mBJ gives Sb2S3 (space group R-3m, No. 166) a calculated minimum vertical band gap of 0.674 eV. In the lab, Sb2S3 (Pnma) shows a smallest direct gap of 1.72 eV (single crystal, optical absorption).
r²SCAN predicts that Al2PAs (space group R3m) has a calculated minimum vertical band gap of 2.619 eV.
HSE06@PBE gives Mg2Hg3Zn3S8 (space group P3m1) (-2% biaxial strain in the (0001) plane) a calculated minimum vertical band gap of 1.195 eV.
HSE06@PBE predicts that InGa3Al2N6 (space group P3m1, No. 156) ((0001) in-plane biaxial strain of -2.4%) has a calculated minimum vertical band gap of 1.852 eV.
HSE06@PBE predicts that Zr3SiO8 (space group Amm2, No. 38) has a calculated minimum vertical band gap of 5.396 eV.
SCAN gives trigonal Li2ZrF6 ((0001) in-plane biaxial strain of +1%) a calculated minimum vertical band gap of 7.687 eV.
mBJ gives ZnSiN2 (space group P3m1, No. 156) ([11-20], [1-100] shear strain component = +2.25%) a calculated minimum vertical band gap of 1.153 eV.
PBEsol predicts that ScTlSe2 (space group R-3m, No. 166) (under uniaxial strain of -2.4% in the [0001] direction) has a calculated minimum vertical band gap of 0.697 eV.
HSE06 gives HgZnS2 (space group P3m1) a calculated minimum vertical band gap of 1.368 eV.
HSE06@PBE predicts that Si2GeO6 (space group C222) (+2% biaxial strain in the (010) plane, other dimensions held) has a calculated minimum vertical band gap of 6.459 eV.
HSE06@PBE gives MgPb2O3 (space group P4mm) a calculated minimum vertical band gap of 2.865 eV.
HSEsol gives PbAl2HfO6 (space group P4/mmm, No. 123) a calculated minimum vertical band gap of 4.003 eV.
GFN1-xTB (tight binding) gives B5NP4 (space group Cm, No. 8) (under uniaxial strain of -1% in the [010] direction) a calculated minimum vertical band gap of 2.155 eV.
HSE06@PBE gives a 2D sheet of Al4TeSeS2 a calculated minimum vertical band gap of 2.300 eV.
HSE06@PBE predicts that Ge3Hf3N8 (space group P-6, No. 174) (-3% biaxial (0001) strain at constant perpendicular cell length) has a calculated minimum vertical band gap of 2.675 eV.
LDA predicts that PbZrO2Se (space group P4mm, No. 99) (+2% biaxial (100) strain at constant perpendicular cell length) has a calculated minimum vertical band gap of 2.148 eV.
rVV10 gives CdSn5S6 (space group Pm, No. 6) a calculated minimum vertical band gap of 0.820 eV.
HSE06@PBE gives CsRbSiBrI5 (space group Imm2) (+1.6% biaxial strain in the (001) plane) a calculated minimum vertical band gap of 1.181 eV.
mBJ gives NaSbSeTe (space group P3m1) a calculated minimum vertical band gap of 0.593 eV.
PBEsol gives Cs2O6BrCl (space group Cm) a calculated minimum vertical band gap of 4.025 eV.
HSE06@PBE gives CdZnSSe (space group P3m1, No. 156) ((0001) in-plane biaxial strain of +0.5%) a calculated minimum vertical band gap of 1.994 eV. In experiments on Cd0.5Zn0.5S0.5Se0.5 (wurtzite, P63mc), the band gap is 2.43 eV (film, 300 K, optical transmission).
rev-vdW-DF2 predicts that a sheet of GaS (remark: doubtful: the cell isn't fully relaxed) has a calculated minimum vertical band gap of 2.358 eV.
HSE06@PBE predicts that Li2PdBr4 (space group P4/mmm, No. 123) has a calculated minimum vertical band gap of 1.978 eV.
HSE06@PBE predicts that 3C-SiC (space group F-43m) (+1% biaxial strain in the (001) plane, other dimensions held) has a calculated minimum vertical band gap of 5.723 eV. As measured, unstrained SiC (3C, F-43m) has a smallest direct gap of 6.0 eV (298 K).